Computed values

At the LDA level, trigonal Ga3P2Sb (space group P3m1, no. 156) (remark: doubtful) shows a shear modulus (Hill average) of 42.72 GPa, a Young's modulus (Hill average) of 107.3 GPa, an elastic constant C11 of 136.2 GPa, an elastic constant C12 of 46.06 GPa, an elastic constant C13 of 35.88 GPa and an elastic constant C33 of 151.0 GPa.
At the r2SCAN+D3(BJ) level, trigonal elemental selenium (space group P3221, no. 154) (at 6 GPa) shows a volume of 22.0 Å³ per atom. Experimentally, Se (P3221) at ambient pressure has a volume of 27.10 Å³/atom (diffraction).
At the PBE+D3(BJ) level, Hf3ZrS7Se (space group Cm) (+1.2% uniaxial strain along [010]) shows a computed band gap of 0.69 eV.
According to PBEsol, orthorhombic Mg2NiCd2Zn (space group F222, no. 22) (-1% uniaxial strain along [100]) has a density of states within about 0.4 eV of the Fermi level of 0.316 states/eV per atom, an energy relative to the unstrained cell of 0.357 meV/atom and a uniaxial stress, positive in tension of -0.616 GPa.
According to PBEsol, tetragonal nickel monoaluminide (space group P4/nmm, no. 129) (on the lattice of NiCu) has a computed band gap of 0.00 eV. When unstrained NiAl (CsCl structure, Pm-3m) is measured, the band gap is 0 eV (metallic, no gap).
At the PW91 level, GaAl3O6 (space group Cm) (-0.8% uniaxial strain along [001]) shows a computed smallest direct gap of 3.740 eV. In experiments on GaAl3O6 (alloy, R-3c), the band gap is 7.88 eV (film, XPS energy-loss onset).
At the PBE level, FePd (space group R-3m) shows a density of states within about 0.2 eV of the Fermi level of 0.946 states/eV per atom, a mean Fermi velocity of 3.637 10⁵ m/s, a spin polarisation near the Fermi level of -70.41 % and a largest spin moment on one atom of 3.014 μB. Experimentally, FePd (CuAu (L1_0) type, ordered, P4/mmm) has an ordered moment of 2.9 μB (for Fe, extrapolated to 0 K, neutron diffraction and magnetization).
At the PBE+D3(BJ) level, hexagonal WZrS2Te2 (space group P-6m2, no. 187) shows a volume of 22.7 Å³ per atom.
According to r2SCAN, AuFeOSe (space group Cmme) has a density of states within about 0.4 eV of the Fermi level of 0.548 states/eV per atom and a largest spin moment on one atom of 3.523 μB.
At the r2SCAN+rVV10 level, tetragonal Ca4ZnBi (space group P4mm, no. 99) (remark: doubtful: it includes the strain energy of another functional's geometry) shows a formation energy of -0.46 eV per atom.
According to LDA, tetragonal ordered Mg0.5Zn0.5O (space group P4/mmm, no. 123) has a volume of 9.2 Å³ per atom.
At the r2SCAN level, rhombohedral Al4NAsSb2 (space group R3m, no. 160) (on the lattice of Ga4NAsSb2) shows a computed band gap of 0.00 eV.
At the PET-OMAD-S (machine-learned potential) level, simple cubic Ge (space group Pm-3m) shows a bulk modulus of 71 GPa. In experiments on Ge (phase not stated), the bulk modulus is 76.8 GPa (73 K, cubic, from single-crystal elastic constants).
According to PBEsol, ferroelectric LiTaO3 (space group R3c) (+2.4% biaxial strain in the (0001) plane) has a lowest optical phonon at the zone centre (negative if imaginary) of 128.4 cm⁻¹.
At the r2SCAN level, YScIn2N4 (space group R-3m) (R-3m order with 33% unlike pairs) (remark: doubtful: it includes the strain energy of another functional's geometry) shows an energy relative to the R3m order of 0.193 meV/atom.
According to B3LYP, w-boron monoarsenide has a computed band gap of 2.54 eV. In the lab, BAs (zincblende, F-43m) shows a band gap of 1.82 eV.
At the r2SCAN+rVV10 level, L12 Ni3Pd (space group Pm-3m) shows a net magnetic moment of 0.64 μB per atom. In experiments on Ni0.75Pd0.25 (alloy, Fm-3m), the saturation moment per atom is 0.59 μB.
At the rev-vdW-DF2 level, orthorhombic AlBN2 (space group Pmm2, no. 25) shows a lattice constant a of 5.595 Å, a lattice constant b of 5.720 Å, a lattice constant c of 4.931 Å, a density of 2.770 g/cm³ and a mean distance to the nearest neighbour of 1.572 Å.
At the PET-OMAD-S (machine-learned potential) level, orthorhombic HgBe3S2Se2 (space group Pmm2, no. 25) (-2% biaxial strain in the (010) plane) shows an energy relative to the unstrained cell of 6.950 meV/atom and a mean in-plane stress, positive in tension of -3.162 GPa.
According to r2SCAN, hcp elemental chromium has a density of states within about 0.2 eV of the Fermi level of 1.333 states/eV per atom and a mean Fermi velocity of 3.309 10⁵ m/s.
According to PBEsol, hexagonal Hf3Pd (space group P63/mmc, no. 194) (at 5 GPa) has a computed band gap of 0.00 eV.
At the PBE level, orthorhombic ordered Mg0.75Zn0.25O (space group Cmmm, no. 65) shows a lattice constant a of 6.035 Å, a lattice constant b of 8.539 Å, a lattice constant c of 3.023 Å, a density of 4.313 g/cm³, a mean distance to the nearest neighbour of 2.122 Å and a shortest distance from Zn to its first shell of neighbours of 2.161 Å.
According to PBE, HfZrO4 (space group P-4m2) (+0.5% biaxial strain in the (001) plane) (remark: without LO-TO splitting) has a highest zone-center phonon frequency of 636 cm⁻¹.
According to r2SCAN, tetragonal InLiO (space group P4222, no. 93) has a density of states within about 0.4 eV of the Fermi level of 0.287 states/eV per atom.
At the r2SCAN+D3(BJ) level, an isolated sheet of lanthanum(II) bromide shows a work function of 4.04 eV.
At the PBE+D3(BJ) level, TiHfS4 (space group P-3m1) shows a density of 4.944 g/cm³, a mean distance to the nearest neighbour of 2.477 Å, a lattice constant a of 3.491 Å, a lattice constant c of 11.28 Å and a mean distance from the Hf site to its 6 nearest neighbours of 2.514 Å.
At the PBE level, YSc2InN4 (space group Pmm2) shows a volume of 12.7 Å³ per atom.
At the PET-MAD-S 1.6 (machine-learned potential) level, Hf4TaN5 (space group I4/mmm) shows a shear modulus (Hill average) of 109.8 GPa, a Young's modulus (Hill average) of 285.6 GPa, an elastic constant C11 of 397.1 GPa, an elastic constant C12 of 231.8 GPa, an elastic constant C13 of 101.4 GPa and an elastic constant C33 of 485.9 GPa.
At the PBE level, orthorhombic NaLiCr2F8 (space group Immm, no. 71) shows a net magnetic moment of 0.50 μB per atom.
According to PBEsol, monoclinic In12P6BiSb4As (space group Cm, no. 8) has a lattice constant a of 14.55 Å, a lattice constant b of 13.09 Å, a lattice constant c of 7.556 Å, a density of 5.471 g/cm³, a mean distance to the nearest neighbour of 2.613 Å and a β of the conventional cell of 99.99 °.
At the PET-OMat-S (machine-learned potential) level, trigonal Ga3As2Sb (space group P3m1, no. 156) shows a volume of 25.9 Å³ per atom.
At the PBEsol level, rhombohedral MgHgZn3S5 (space group R3m, no. 160) shows a mean electron effective mass of 0.15 electron masses.